Computed values

compound & space group & system & theory & calculated energy gap [eV] & lab value \\
\hline
Zn2PN3 & Cmc21 & -2% uniaxial strain along [100] & LMBJ & 3.87 & unstrained Zn2PN3 (Cmc21): band gap 3.8 eV (powder, 295 K, diffuse reflectance) \\